formula; symmetry; system; measured; theory; result
Pd2PtLa2; Immm; -; -; MACE-MPA-0 (machine-learned potential); formation enthalpy -0.93 eV per atom
Hg2CdS3; Cc; -; -; SOGGA11; formation enthalpy -0.32 eV per atom
CdO; I4/m; (101) surface, 10.4 Å film; bulk CdO (Fm-3m): band gap = 0.8 eV; HISS; calculated band gap Eg 2.80 eV
Mo5V3; P4/mmm; Ti dopant on a vanadium site (Ti_V) (site 2 of 2), 16.7% Ti; -; r2SCAN; density of states N(E) averaged over approximately EF ± 0.4 eV 0.678 states/eV per atom
tetragonal TlS; I4/mcm; (100) surface, 11.5 Å film; "TlS (TlS II, α-NaFeO2 type, R-3m): optical gap = 1.0 eV (298 K, metastable high-pressure phase, measured at ambient pressure; approximate, ±0.1 eV, optical absorption)"; HSE06; calculated minimum direct band gap 1.814 eV
CSi3; Cmme; -; -; BLYP; density of states N(E) averaged over approximately EF ± 0.4 eV 0.135 states/eV per atom
Ni12Hf2P7; P-6; Ti dopant on a Hf site (Ti_Hf) (15-fold site), 1 in 4; -; r2SCAN+SOC; substitution energy 0.37 eV
AuPtLaSi2; -; (100) surface slab, about 11 Å thick (on the ordered crystal's own axes); -; HISS+SOC; vacuum work function 4.26 eV
BiAu4Pd3; I4/mmm; Pt dopant on a Pd site (Pt_Pd) (next to 8 Au and 4 Pd), 1 in 15; -; HSE06; density of states N(E) averaged over approximately EF ± 0.4 eV 0.315 states/eV per atom
WC-type MoP; -; Zn dopant on a Mo site (Zn_Mo), 1 in 27; -; r2SCAN; density of states N(E) averaged over approximately EF ± 0.4 eV 0.383 states/eV per atom
orthorhombic Sr2Si; Pnma; neutral Sr vacancy (3-fold site), 24-atom cell, Sr-rich; -; r2SCAN; formation energy 2.65 eV
HgCd7S2Se6; P3m1; -; -; PBEsol; "calculated largest gap near EF 0.442 eV; calculated ε(lowest unoccupied) − ε(highest occupied) 0.442 eV"